Simulation summary

[TASK] trigonal Cl₂OZn₂ [P-3m1, No. 164]: calculated minimum direct band gap = 3.481 eV
[HSE06 hybrid DFT] orthorhombic AsGa₄P₃ [Amm2, No. 38]: calculated minimum direct band gap = 2.151 eV
[r2SCAN meta-GGA] chalcopyrite MgN₂Si, +1.5% uniaxial strain along [110]: calculated minimum direct band gap = 4.257 eV; vs expt.: MgN2Si (Pna21): smallest direct gap 6.35 eV (film, optical transmittance)
[optB86b-vdW] delafossite CuInO₂, -0.5% uniaxial strain along [0001]: calculated minimum direct band gap = 0.792 eV
[DD-RSH-CAM+SOC] Ga2Al5As7 [R3m]: calculated minimum direct band gap = 2.111 eV
[HSE06 hybrid DFT] rhombohedral MgSe₂Zn [R-3m, No. 166]: calculated minimum direct band gap = 1.607 eV
[HSE06 hybrid DFT] rhombohedral BeSSe₄Zn₄ [R3m, No. 160], on the lattice of BeCd4SSe4: calculated minimum direct band gap = 1.862 eV
[PBE0-1/3] rhombohedral AgCl₆LiPb₂ [R3, No. 146]: calculated minimum direct band gap = 6.117 eV